Benchmark for monoclinic BaBiO3 (C2/m)

Volume: calculated: DFT-PBE 17.07 Å³/atom; optB88-vdW 17.41 Å³/atom; HISS 16.16 Å³/atom; WC 16.83 Å³/atom; DFT-PBEsol 16.38 Å³/atom; HSEsol 15.99 Å³/atom; PET-OMAD-S (machine-learned potential) 16.41 Å³/atom; r2SCAN+D4 16.53 Å³/atom; SevenNet-0 (machine-learned potential) 17.23 Å³/atom; BLYP 18.2 Å³/atom; DFT (LDA) 15.96 Å³/atom; DFT-HSE06 16.42 Å³/atom; r2SCANh 16.42 Å³/atom; AM05 16.95 Å³/atom | lab: 16.51 Å³/atom (diffraction); 16.42 Å³/atom (diffraction); 16.35 Å³/atom (diffraction)
Electronic dielectric constant: calculated: r2SCAN shifted to the HSE06 gap 7.37; DFT-HSE06 6.97; DFT-r2SCAN 8.43 | lab: 5.7; 5 (fit of reflectivity spectra)
Static dielectric constant: calculated: DFT-r2SCAN 34.7 | lab: 30.4
Bulk modulus: calculated: r2SCAN+rVV10 124 GPa; DFT-r2SCAN 119 GPa | lab: 157 GPa (high-pressure X-ray diffraction)
Highest zone-center phonon (calculated without LO-TO splitting): calculated: DFT-HSE06 574.4 cm⁻¹; SevenNet-l3i5 (machine-learned potential) 460.6 cm⁻¹; DFT-r2SCAN 515.3 cm⁻¹; DFT-PBEsol 480.1 cm⁻¹; MACE-MPA-0 (machine-learned potential) 446.2 cm⁻¹; SevenNet-0 (machine-learned potential) 432.5 cm⁻¹ | lab: 570 cm⁻¹ (monoclinic distorted perovskite, Raman scattering); 565 cm⁻¹ (breathing-distorted perovskite, Raman scattering)